SrMnGe (P4/nmm): theory against experiment

Volume
- experiment: 24.24 Å³/atom (diffraction)
- experiment: 24.26 Å³/atom (diffraction)
- calculated, r²SCAN+rVV10: 23.72 Å³/atom
- calculated, SevenNet-0 (machine-learned potential): 26.87 Å³/atom
- calculated, PET-OMat-S (machine-learned potential): 24.36 Å³/atom
- calculated, DFT (PBEsol): 23.75 Å³/atom
- calculated, DFT (LDA): 22.71 Å³/atom
- calculated, DFT (PBE): 23.82 Å³/atom
- calculated, DFT (r2SCAN): 24.1 Å³/atom

Lattice constant c
- experiment: 7.482 Å (powder, neutron diffraction at low temperature)
- experiment: 7.52 Å (diffraction)
- calculated, DFT (PBEsol): 9.024 Å

Lattice constant a
- experiment: 4.4 Å (diffraction)
- experiment: 4.381 Å (powder, neutron diffraction at low temperature)
- experiment: 4.398 Å (diffraction)
- calculated, DFT (PBEsol): 3.972 Å